Computed values

1. Sc2(SO3)(SO4)2 [P-1, triclinic]: DFT (r2SCAN) V/N 14.1 Å3/atom
2. sodium copper nickel fluoride (NaCuNiF6) [R3, rhombohedral]: hybrid DFT (HSE06) V/N 12.1 Å3/atom
3. KNi2TeO6 [P21, monoclinic]: DFT (PBE) V/N 15.3 Å3/atom
4. alpha-CdSO4: r2SCAN+rVV10 V/N 12.0 Å3/atom [measured: volume = 12.12 Å³/atom (diffraction)]
5. PbI2 [P-3m1]: DFT (PBE) V/N 49.5 Å3/atom [measured: volume = 41.79 Å³/atom (diffraction)]
6. potassium fluoride (KF3) [Im-3, cubic]: DFT (PBE) V/N 22.0 Å3/atom
7. potassium yttrium oxide (K5YO4) [I-42m, tetragonal]: DFT (r2SCAN) V/N 21.4 Å3/atom
8. Li5Te2I [R3m, rhombohedral]: HSEsol V/N 24.4 Å3/atom